Compound  Symmetry  Case  Theory  Remark  Result  experiment
titanium nitride (TiN)  Fm3̄m, #225  on the lattice of HfN  DFT-PBE  -  density of states within about 0.2 eV of the Fermi energy 0.574 states/eV per atom; mean Fermi velocity ⟨vF⟩ 5.546 10⁵ m/s; Hill shear modulus 95.57 GPa; E_Hill 220.6 GPa; elastic tensor component C11 187.8 GPa; elastic tensor component C12 65.46 GPa  unstrained TiN (NaCl type, Fm-3m): Young's modulus = 390 GPa; unstrained TiN (cubic, Fm-3m): shear modulus = 192 GPa
α-quartz SiO₂  P3₂21, #154  +1% biaxial strain in the (0001) plane  BKS (force field)  without LO-TO splitting  ω_max(Γ) 1227 1/cm  unstrained SiO2 (P3221): highest zone-centre phonon = 1157 cm⁻¹ (1.5 K, infrared reflectivity fit)
K4AgInH8  Cmmm  -  PET-OMAD-S (machine-learned potential)  -  Hill shear modulus 5.31 GPa; E_Hill 13.85 GPa; VRH Poisson's ratio 0.303; longitudinal sound speed in the polycrystalline material 2.791 km s⁻¹; transverse elastic wave velocity in the polycrystal 1.483 km s⁻¹; Debye characteristic temperature from elastic data 184.9 K  -
lead aluminum zirconium oxide (PbAl₂ZrO₆)  P4/mmm, #123  -  DFT (r2SCAN)  -  electron effective mass 0.75 m0  -
InSb-IV  Cmcm  -0.8% uniaxial strain along [001]  MACE-MPA-0 (machine-learned potential)  doubtful: it relaxed to a cell whose proportions differ from the given one's by over 8%  strain energy Es 0.145 meV atom⁻¹; longitudinal stress in uniaxial tension (+) or compression (−) -0.205 GPa  -
strontium calcium tin oxide (SrCaSn₂O₆)  P4/mmm, #123  -  SevenNet-0 (machine-learned potential)  -  formation energy -2.2 eV per atom  -
barium hafnium oxide (Ba₂HfO₄)  I4/mmm, #139  -  DFT-PBE  -  incompressibility 110 GPa  -
Ca2AuN  Fm-3m  -  AM05  doubtful: the gap is so narrow that the bands may be inverted  hole conductivity effective mass (directional harmonic mean) 0.235 m0  -
L21 Co₂MnSb  -  -  DFT-PBEsol  -  net magnetization 1.5 μB per atom  -
Ti₄GaC₂Bi  P6̄m2, #187  +1.5% uniaxial strain along [0001]  DFT-PBE  -  atomic volume 15 Å³/atom  -
PtTiSSe₃  P3m1, #156  -  DFT (LDA)  -  density of states within about 0.2 eV of the Fermi energy 0.322 states/eV per atom  -
ZrSSe  P3m1, #156  -  DFT (r2SCAN)  doubtful: it includes the strain energy of another functional's geometry  formation energy -1.7 eV per atom  -